Computed values

Task: estimate the DFT (LDA) result for half-Heusler BiCoZr (remark: without LO-TO splitting).
Answer: top zone-centre optical mode 231 cm-1

Q: What does PBE+D3(BJ) give for InNaBr4 [P3m1, no. 156] (-1.5% uniaxial strain parallel to [11-20])?
A: The cell parameter a is 4.156 Å, the cell length c is 11.13 Å, the density is 4.610 g/cc, the mean nearest-neighbor separation is 2.867 Å, the distance from bromine to the closest atom in its first coordination shell is 2.825 Å and the longest Br–neighbour distance in the first coordination sphere is 3.336 Å.

Task: estimate the DFT (r2SCAN) result for Zr3SiO8 [P2/m] (at 10 GPa).
Answer: volume per atom 11.1 Å3/atom

Task: estimate the DFT (PBEsol) result for NiRu6Mo3 [P3m1, no. 156] (+0.5% uniaxial strain parallel to [1-100]).
Answer: volume per atom 13.7 Å3/atom

Task: estimate the DFT (PBEsol) result for MnHfSr2O6 [P4/mmm, no. 123] (remark: not the ground state).
Answer: cell parameter a 3.988 Å, cell length c 7.795 Å, density 6.758 g/cc, mean nearest-neighbor separation 2.087 Å, distance from manganese to the closest atom in its first coordination shell 1.834 Å and longest Mn–neighbour distance in the first coordination sphere 1.994 Å

Task: estimate the LAK result for SrAg2Si2 [I4/mmm] (at 4 GPa).
Answer: volume per atom 20.1 Å3/atom
As measured, SrAg2Si2 (I4/mmm) at ambient pressure has a volume of 20.11 Å³/atom (diffraction).

Task: estimate the DFT (r2SCAN) result for GeSi2 [Imma, no. 74].
Answer: volume per atom 20.9 Å3/atom

Q: What does PET-OMAD-S (machine-learned potential) give for ReSeO6 [P6/mmm, no. 191] (remark: without LO-TO splitting)?
A: The top zone-centre optical mode is 990 cm-1.

Task: estimate the non-SCC DFTB (tight binding) result for Si5C3 [P-43m, no. 215] (+1.5% (001) biaxial strain).
Answer: energy relative to the unstrained structure 3.919 meV atom⁻¹ and mean in-plane stress σ∥ (positive = tensile) 2.796 GPa

Task: estimate the PBE+D3(BJ) result for SbTaAs2Cl2 [P-6m2, no. 187].
Answer: volume per atom 20.8 Å3/atom

Q: What does DFT (PBE) give for ordered Ga0.125Al0.875As [P-4m2, no. 115] (+3% (001) biaxial strain)?
A: The volume per atom is 24.3 Å3/atom.

Q: What does DFT (r2SCAN) give for Mo3Zr3C2N4 [P3m1, no. 156]?
A: The E_form is -0.75 eV/atom.